Simulation summary

- monoclinic Pb3ZnTe4 (C2/m): r2SCAN calculated bandgap 0.21 eV
- trigonal TaTi2Si3C6 (P3m1): HSE06 calculated bandgap 0.00 eV
- trigonal PbCdSnTe3 (P3m1): HSE06 (remark: doubtful) calculated bandgap 0.24 eV
- tetragonal MoPt4 (I4/m): HSE12 calculated bandgap 0.00 eV
- monoclinic Fe2CoPt6Ni3 (C2/m): HSE06 calculated bandgap 0.00 eV
- ScGaAl2N4 (Pmm2), +4.5% biaxial strain in the (001) plane: PBEsol calculated bandgap 2.48 eV
- Mg4AlGa3As4O4 (P1): DD-r2SCANH calculated bandgap 2.25 eV
- tetragonal LaRh2B2O (I4/mmm), +3% shear strain between [110] and [001]: rev-vdW-DF2 calculated bandgap 0.00 eV
- tetragonal GaGe2P (I-42d): HSE06 calculated bandgap 1.05 eV
- wurtzite magnesium telluride (P63mc), -3% uniaxial strain along [11-20]: HLE16 calculated bandgap 3.32 eV [measured: unstrained MgTe (β, wurtzite, P63mc): band gap = 3.49 eV (direct)]
- tetragonal Fr5CuO2Te (P4/mmm), -3% biaxial strain in the (110) plane: r2SCAN+D3(BJ)-ATM calculated bandgap 0.59 eV
- rhombohedral Ba2CaSi6 (R-3): HSE06 calculated bandgap 0.00 eV
- orthorhombic zinc metagermanate (Amm2): AM05+U calculated bandgap 1.74 eV
- rhombohedral Zr2Cu3Si (R-3m), on the lattice of Zr2Rh3Si: HSE06 calculated bandgap 0.00 eV
- Cu2Ga2STe3 (C2): DSH+SOC calculated bandgap 1.61 eV
- orthorhombic iron diarsenide (Pnnm), at 4 GPa: HSE06 (remark: doubtful: the k-points may have missed a band edge, or a crossing of bands) calculated bandgap 1.28 eV [measured: FeAs2 (marcasite, Pnnm) at ambient pressure: band gap = 0.2 eV (single crystal, electrical resistivity)]